DFT results

PET-OMAD-S (machine-learned potential) run on Rb4I3F (Pm-3m) finished: ΘD (elastic) = 127.2 K
DFT-r2SCAN run on fluorite-type PtAl2 (Fm-3m), +4.5% biaxial strain in the (110) plane, other dimensions held finished: electron-phonon coupling strength λ = 0.489, average distance an electron travels between collisions at 300 K = 11.17 nm
DFT-PBEsol run on AgMo (Pmma), using the MoIr cell parameters finished: mean NN distance = 2.614 Å, average Ag-site bond length (12 nearest neighbors) = 2.743 Å
PET-OMAD-S (machine-learned potential) run on Na4H3I (Pm-3m) finished: atomic volume = 22.4 Å3/atom
DFT-r2SCAN run on ε-ZrH2 (I4/mmm) finished: phonon-induced electrical resistivity parallel to the basal plane at 300 K = 14.70 micro-ohm cm, phonon-limited resistivity along the c axis at 300 K = 14.52 micro-ohm cm, electron-phonon coupling strength λ = 0.212, average distance an electron travels between collisions at 300 K = 14.55 nm
PET-OMAD-S (machine-learned potential) run on CoVSi (F-43m) finished: G_VRH = 102.3 GPa, Young's modulus (Voigt–Reuss–Hill average) = 261.4 GPa, second-order elastic constant C11 = 330.1 GPa, second-order elastic constant C12 = 128.5 GPa, second-order elastic constant C44 = 103.4 GPa, Poisson's ratio (Hill) = 0.277
DFT-PBEsol run on antifluorite Na2Te, -0.8% biaxial strain parallel to (001) finished: mass density = 3.071 g/cc, mean NN distance = 3.124 Å, shortest Te–neighbor distance in the first coordination shell = 3.124 Å, first-shell Te bond distance (max.) = 3.124 Å, perpendicular strain ε⊥ along the (001) normal = 0.626 % [lab value: unstrained Na2Te (Fm-3m): density = 2.9 g/cm³]
WC run on α′-InAg3 (remark: doubtful) finished: electronic DOS in a window of about ±0.2 eV centered on the Fermi energy = 0.299 states/eV per atom
PBEsol on HSE06 bands with spin–orbit coupling run on zincblende AlN finished: directionally averaged electron mobility at 300 K = 604.1 cm² V⁻¹ s⁻¹, hole mobility μh at 300 K (averaged over directions) = 26.51 cm² V⁻¹ s⁻¹ [lab value: AlN (P63mc): electron mobility = 426 cm²/(V s), hole mobility = 14 cm²/(V s) (298 K)]
PBE+D3(BJ) run on SiC (P3m1) finished: calculated minimum vertical band gap = 2.501 eV [lab value: SiC (cubic, F-43m): smallest direct gap = 6.0 eV (300 K)]
PET-OMAD-S (machine-learned potential) run on Heusler InAu2Y finished: atomic volume = 20.4 Å3/atom [lab value: volume = 20.58 Å³/atom (diffraction)]
DFT (LDA) run on MgO (Fm-3m) finished: electron band mass = 0.36 m_0
DFT-PBEsol run on cubic Laves phase W2Zr finished: electronic DOS in a window of about ±0.2 eV centered on the Fermi energy = 0.465 states/eV per atom, orientationally averaged unscreened plasma frequency = 4.677 eV, directionally averaged resistivity–mean free path product = 14.50 10⁻¹⁶ Ω m²
DFT (LDA) run on wurtzite BeO (P6_3mc) finished: atomic volume = 6.7 Å3/atom [lab value: volume = 6.90 Å³/atom (diffraction)]
DFT-PBEsol run on marcasite-type FeSe2 (Pnnm), [001] axis strained uniaxially by +1% finished: a = 4.707 Å, unit-cell parameter b = 5.689 Å, cell parameter along the c axis = 3.584 Å, mass density = 7.397 g/cc, mean NN distance = 2.329 Å, shortest Se–neighbor distance in the first coordination shell = 2.329 Å [lab value: FeSe2 (Pnnm): a = 4.789, b = 5.777, c = 3.579 Å (148 K, diffraction, on the paper's own axes); unstrained FeSe2 (ferroselite, Pnnm): density = 7.139 g/cm³ (calculated from measured cell, X-ray)]
DFT-r2SCAN run on NaCl-type SrS, uniaxial strain ∥ [111]: +3.6%, transverse dimensions constant finished: energy relative to the unstrained structure = 8.703 meV atom⁻¹, uniaxial stress (tension positive) = 3.136 GPa
PET-MAD-S 1.6 (machine-learned potential) run on ordered MoGe0.5Si1.5 (P4mm) finished: second-order elastic constant C44 = 184.4 GPa, Poisson's ratio (Hill) = 0.142, longitudinal sound velocity vl (polycrystalline) = 7.628 km s⁻¹, polycrystalline transverse sound velocity = 4.926 km s⁻¹, ΘD (elastic) = 672.5 K
DFT (LDA) run on Ca3Tl2Cd (P-3m1) finished: atomic volume = 26.1 Å3/atom
HSE06@PBE run on ZnAgPS4 (I-4) finished: calculated minimum vertical band gap = 3.622 eV [lab value: ZnAgPS4 (Pna21): optical gap = 2.76 eV (at an unstated temperature)]
DFT-PBEsol run on ordered AlP0.5As0.5 (P3m1), +2.4% biaxial strain parallel to (0001) finished: perpendicular strain ε⊥ along the (0001) normal = -1.166 %
PET-OMat-S (machine-learned potential) run on MgZn2Se3 (I-4m2) finished: second-order elastic constant C44 = 30.07 GPa, Poisson's ratio (Hill) = 0.307, longitudinal sound velocity vl (polycrystalline) = 4.327 km s⁻¹, polycrystalline transverse sound velocity = 2.283 km s⁻¹, ΘD (elastic) = 260.9 K
DFT-PBEsol run on LiF, under 5 GPa finished: Poisson's ratio (Hill) = 0.224, longitudinal sound velocity vl (polycrystalline) = 7.983 km s⁻¹, polycrystalline transverse sound velocity = 4.761 km s⁻¹, ΘD (elastic) = 799.6 K [lab value: LiF (Fm-3m) at ambient pressure: Poisson's ratio = 0.225, longitudinal speed of sound = 7.2 km/s (298 K); LiF (cubic, Fm-3m) at ambient pressure: Debye temperature = 735 K; LiF (rock salt, Fm-3m) at ambient pressure: transverse speed of sound = 4.285 km/s (297 K, adiabatic, Hill average from single-crystal constants, resonance)]
GLLB-SC run on wurtzite MgSe, -1% biaxial strain parallel to (0001) finished: electron band mass = 0.24 m_0
DFT-r2SCAN run on MoW2Ta (F-43m) finished: formation enthalpy = -0.11 eV/atom